C5H3AgO3 (P21/c): calculated and measured properties

### Volume
| source | value | notes |
|---|---|---|
| r²SCAN+rVV10 | 10.26 Å³/atom | calculated |
| measured | 10.87 Å³/atom | 293 K, diffraction |